Calculated properties

GFN1-xTB (tight binding) run on Al4AsP3 [Cm] finished: longitudinal speed of sound in a polycrystal = 6.593 km/s, transverse speed of sound in a polycrystal = 3.640 km/s, elastic Debye temperature = 434.7 K
PET-OMat-S (machine-learned potential) run on ordered Ge₀.₅Sn₀.₅Si₂N₄ [Pm, #6] finished: longitudinal speed of sound in a polycrystal = 8.174 km/s, transverse speed of sound in a polycrystal = 4.432 km/s, elastic Debye temperature = 645.5 K
MACE-MPA-0 (machine-learned potential) run on Al₆PN₂As₃ [P31m, #157] finished: longitudinal speed of sound in a polycrystal = 6.362 km/s, transverse speed of sound in a polycrystal = 3.167 km/s, elastic Debye temperature = 406.9 K
DFT (PBEsol) run on ordered Mg₀.₂₅Zn₀.₂₅Cd₀.₅O [Pm, #6] finished: longitudinal speed of sound in a polycrystal = 5.215 km/s, transverse speed of sound in a polycrystal = 2.191 km/s, elastic Debye temperature = 306.7 K
DFT (PBEsol) run on Mn-Co-Au compound Mn₂CoAu [P4/mmm, #123] (remark: not the ground state) finished: longitudinal speed of sound in a polycrystal = 4.691 km/s, transverse speed of sound in a polycrystal = 2.344 km/s, elastic Debye temperature = 328.8 K
GFN1-xTB (tight binding) run on cubic InAs [F4̄3m, #216] finished: longitudinal speed of sound in a polycrystal = 3.542 km/s, transverse speed of sound in a polycrystal = 1.548 km/s, elastic Debye temperature = 171.0 K [lab value: longitudinal speed of sound 4.2 km/s, transverse speed of sound 2.35 km/s, Debye temperature 249 K (sphalerite)]
r2SCAN+D3(BJ) run on BSb [F-43m] finished: longitudinal speed of sound in a polycrystal = 6.118 km/s, transverse speed of sound in a polycrystal = 3.880 km/s, elastic Debye temperature = 485.4 K
DFT (PBE) run on Ca₃NP [Pm3̄m, #221] finished: longitudinal speed of sound in a polycrystal = 7.194 km/s, transverse speed of sound in a polycrystal = 4.545 km/s, elastic Debye temperature = 539.0 K
DFT (PBE) run on ordered BaSe₀.₂₅S₀.₇₅ [Pm3̄m, #221] finished: longitudinal speed of sound in a polycrystal = 4.030 km/s, transverse speed of sound in a polycrystal = 2.312 km/s, elastic Debye temperature = 235.7 K
EAM (force field) run on α-Al finished: longitudinal speed of sound in a polycrystal = 6.594 km/s, transverse speed of sound in a polycrystal = 3.303 km/s, elastic Debye temperature = 432.3 K [lab value: longitudinal speed of sound 6420 m/s (298 K, rolled), transverse speed of sound 3000 m/s (approximate, rounded value), Debye temperature 428 K (fcc)]
DFT (PBE) run on ordered Ga₂Te₂.₅S₀.₅ [P1, #1] finished: longitudinal speed of sound in a polycrystal = 2.863 km/s, transverse speed of sound in a polycrystal = 1.708 km/s, elastic Debye temperature = 177.9 K
DFT (PBE) run on ordered Ba₀.₂₅Sr₀.₇₅FCl [I4mm, #107] finished: longitudinal speed of sound in a polycrystal = 4.235 km/s, transverse speed of sound in a polycrystal = 2.254 km/s, elastic Debye temperature = 270.0 K
PET-OMat-S (machine-learned potential) run on rocksalt AlAs finished: longitudinal speed of sound in a polycrystal = 5.273 km/s, transverse speed of sound in a polycrystal = 2.942 km/s, elastic Debye temperature = 367.4 K [lab value: AlAs (F-43m): longitudinal speed of sound 5.7 km/s (approximate, derived from GaAs/AlAs superlattice line frequencies with elastic model, along growth axis, Raman folded acoustic phonons); AlAs (sphalerite, F-43m): Debye temperature 400 K]
DFT (PBE) run on Hf2SnGeO8 [Immm] finished: longitudinal speed of sound in a polycrystal = 6.467 km/s, transverse speed of sound in a polycrystal = 3.553 km/s, elastic Debye temperature = 515.6 K
DFT (PBEsol) run on Ba₂SeSO₆ [Pm, #6] finished: longitudinal speed of sound in a polycrystal = 4.280 km/s, transverse speed of sound in a polycrystal = 2.378 km/s, elastic Debye temperature = 310.0 K
DFT (PBEsol) run on ordered Mg₀.₅Cd₀.₅Se₀.₂₅S₀.₇₅ [Cm, #8] finished: longitudinal speed of sound in a polycrystal = 4.544 km/s, transverse speed of sound in a polycrystal = 2.081 km/s, elastic Debye temperature = 240.5 K
PET-OMat-S (machine-learned potential) run on rocksalt CsI finished: longitudinal speed of sound in a polycrystal = 1.898 km/s, transverse speed of sound in a polycrystal = 1.023 km/s, elastic Debye temperature = 86.46 K [lab value: CsI (CsCl structure, Pm-3m): Debye temperature 126 K (298 K, from elastic constants, from room-temperature elastic constants); CsI (CsCl type, Pm-3m): longitudinal speed of sound 2.225 km/s (286 K, Hill average from single-crystal constants, ultrasonic pulse), transverse speed of sound 1.276 km/s (286 K, Hill average from single-crystal constants, ultrasonic pulse)]
PET-MAD-S 1.6 (machine-learned potential) run on CsCl-type LaZn [Pm-3m] finished: longitudinal speed of sound in a polycrystal = 3.119 km/s, transverse speed of sound in a polycrystal = 1.518 km/s, elastic Debye temperature = 170.9 K
DFT (PBEsol) run on L12 AgAu₃ finished: longitudinal speed of sound in a polycrystal = 3.421 km/s, transverse speed of sound in a polycrystal = 1.326 km/s, elastic Debye temperature = 174.5 K
PET-OMat-S (machine-learned potential) run on Ge-I finished: longitudinal speed of sound in a polycrystal = 4.708 km/s, transverse speed of sound in a polycrystal = 2.888 km/s, elastic Debye temperature = 329.1 K [lab value: longitudinal speed of sound 5400 m/s, transverse speed of sound 3.2 km/s (cubic), Debye temperature 378 K (diamond)]
DFT (r2SCAN) run on ordered In₀.₂₅Ga₀.₇₅As₀.₅Sb₀.₅ [Fmm2, #42] finished: longitudinal speed of sound in a polycrystal = 4.341 km/s, transverse speed of sound in a polycrystal = 2.511 km/s, elastic Debye temperature = 276.1 K
DFT (PBEsol) run on ordered Sn₀.₂₅Si₀.₅Ge₀.₂₅O₂ [P2, #3] finished: longitudinal speed of sound in a polycrystal = 8.660 km/s, transverse speed of sound in a polycrystal = 4.794 km/s, elastic Debye temperature = 761.4 K
GFN1-xTB (tight binding) run on zincblende InP [F4̄3m, #216] finished: longitudinal speed of sound in a polycrystal = 4.734 km/s, transverse speed of sound in a polycrystal = 2.359 km/s, elastic Debye temperature = 263.7 K [lab value: longitudinal speed of sound 5.13 km/s, transverse speed of sound 3.1 km/s, Debye temperature 321 K (zincblende, 0 K)]
PET-OMAD-S (machine-learned potential) run on Pd [Fm-3m] finished: longitudinal speed of sound in a polycrystal = 4.526 km/s, transverse speed of sound in a polycrystal = 1.631 km/s, elastic Debye temperature = 226.0 K [lab value: longitudinal speed of sound 4540 m/s (fcc, 293 K), transverse speed of sound 1900 m/s (fcc), Debye temperature 275 K (fcc, calorimetric, approximate)]
DFT (PBEsol) run on ordered ZnTe₀.₂₅Se₀.₂₅S₀.₅ [P4̄2m, #111] finished: longitudinal speed of sound in a polycrystal = 4.578 km/s, transverse speed of sound in a polycrystal = 2.412 km/s, elastic Debye temperature = 286.3 K
DFT (PBE) run on CsRbTeBr₆ [F4̄3m, #216] finished: longitudinal speed of sound in a polycrystal = 1.907 km/s, transverse speed of sound in a polycrystal = 1.061 km/s, elastic Debye temperature = 103.6 K
MACE-MPA-0 (machine-learned potential) run on GeSn4SiN8 [Pm] finished: longitudinal speed of sound in a polycrystal = 5.954 km/s, transverse speed of sound in a polycrystal = 2.677 km/s, elastic Debye temperature = 363.3 K
PET-OMat-S (machine-learned potential) run on indium aluminum gallium nitride In₃Al₂GaN₆ [Cm, #8] finished: longitudinal speed of sound in a polycrystal = 6.630 km/s, transverse speed of sound in a polycrystal = 3.716 km/s, elastic Debye temperature = 519.1 K
SevenNet-l3i5 (machine-learned potential) run on Al₂Ga₄PN₅ [P1, #1] finished: longitudinal speed of sound in a polycrystal = 6.982 km/s, transverse speed of sound in a polycrystal = 3.809 km/s, elastic Debye temperature = 544.3 K
MACE-MPA-0 (machine-learned potential) run on GaB3Sb2P2 [Cmm2] (remark: doubtful: it relaxed to a cell whose proportions differ from the given one's by over 8%) finished: longitudinal speed of sound in a polycrystal = 5.506 km/s, transverse speed of sound in a polycrystal = 2.712 km/s, elastic Debye temperature = 354.2 K
DFT-LDA run on cubic perovskite BaZrO₃ finished: longitudinal speed of sound in a polycrystal = 6.988 km/s, transverse speed of sound in a polycrystal = 4.039 km/s, elastic Debye temperature = 551.3 K [lab value: Debye temperature 544 K (from elastic constants, ultrasonic pulse echo)]
PET-OMAD-S+D3(BJ) (machine-learned potential) run on ordered Al₀.₆In₀.₂Ga₀.₂As [Pm, #6] finished: longitudinal speed of sound in a polycrystal = 4.948 km/s, transverse speed of sound in a polycrystal = 2.678 km/s, elastic Debye temperature = 312.2 K